crystal; symmetry; case; functional; calculated VBM–CBM gap [eV]; experiment
HfO6Sn2Zr; Pmm2, #25; -; HSE06@PBE; 2.2; -
AlGa2InS6; R3, #146; -; LDA; 1.0; -
MnO; R-3m; -; HSE06; 2.9; MnO (Fm-3m): band gap = 3.7 eV
zincblende AlAs; -; biaxial ε∥ = -1.5%, (001) plane; PBE0@PBE; 2.7; unstrained AlAs (F-43m): band gap = 2.16 eV (approximate)
ordered W2Si0.5Ge2.5; Imm2, #44; -; PBE; 0.0; -
CCrHf4N4; R3m, #160; -; PBEsol; 0.0; -
4H-SiC; P63mc; -1.5% biaxial strain in the (0001) plane; r²SCAN; 2.5; unstrained SiC (4H, P63mc): band gap = 3.26 eV (below 5 K)
B4N3P; P-6m2, #187; -; RPBE+D3; 0.2; -
Na2CaSnO4; C2/m; -; HSE06@PBE; 3.8; -
ordered AlAs0.5Sb0.5; Pmm2, #25; in the Ga2AsSb lattice; LDA; 0.9; -
BiKS2; R-3m, #166; -; PBE+D4; 1.5; band gap = 1.55 eV (powder, diffuse reflectance)
ordered Sc0.5In0.5N; R-3m, #166; biaxial ε∥ = +2%, (0001) plane; HSE06; 2.3; -
AlInO3; P63/mmc, #194; +1.5% biaxial (0001) strain at constant perpendicular cell length; PBE; 2.1; -
ordered GeS0.25Se0.75; Pm, #6; -; PBE0; 2.0; GeS0.25Se0.75 (alloy, Pnma): band gap = 1.27 eV (nanostructure, diffuse reflectance)
rutile GeO2; -; +2.4% biaxial (001) strain at constant perpendicular cell length; HSE06@PBE; 2.9; unstrained GeO2 (rutile, P42/mnm): band gap = 4.68 eV
rutile O2Sn; P42/mnm, #136; biaxial ε∥ = +0.75%, (110) plane; HSE06; 2.3; unstrained O2Sn (P42/mnm): band gap = 3.6 eV (bulk)
Bi2Te3; -; ultrathin sheet; LDA; 0.9; -
Cu3SeTaTe3; R3m, #160; biaxial ε∥ = -1.2%, (10-10) plane; PBEsol; 0.9; -
N4Si2Zr; P21/m, #11; -; PBE; 1.9; -
O7TeTi4; Pmm2, #25; -; HSEsol; 0.4; -
GaP; R-3m, #166; biaxial ε∥ = -1.6%, (10-10) plane; HSE06@PBE; 1.5; unstrained GaP (phase not stated): band gap = 2.24 eV (indirect, approximate)
NbW2Ge6; C222; -; PBEsol; 0.0; -
C2GaTa; P3m1, #156; in the GaVC2 lattice; PBE; 0.0; -
GeSi2N4; Pm; +4.5% shear strain between [010] and [100]; HSE06@PBE; 5.0; -
ordered Si0.5Ge0.5; Ama2, #40; -0.8% uniaxial deformation along [100]; PBE0; 1.6; Si0.5Ge0.5 (alloy, amorphous): optical gap = 1.43 eV (film, hydrogenated a-Si,Ge:H, about 50 at.% Ge, magnetron sputtered, Tauc plot)
Ba2O6ScTa; P4/mmm, #123; -; r²SCAN; 1.5; Ba2O6ScTa (Fm-3m): band gap = 4.66 eV (powder, diffuse reflectance)
IrLiO6Sr3; R-3c, #167; biaxial ε∥ = -0.5%, (0001) plane; PBEsol; 0.0; -
ZrNbMn; Imma; -1.6% uniaxial strain along [001]; PBE; 0.0; -
AlGa2N3; Immm, #71; -0.5% uniaxial deformation along [001]; optB88-vdW; 1.2; AlGa2N3 (alloy, P63mc): band gap = 4.09 eV (film, photoluminescence peak)
Al2CuRu; P4mm, #99; -; revTPSS; 0.0; -
Ge2HfMgO5; P3m1, #156; -; rVV10; 0.8; -
Cs2F6HgTi; Fm-3m, #225; under 3 GPa pressure; HSE06; 2.6; -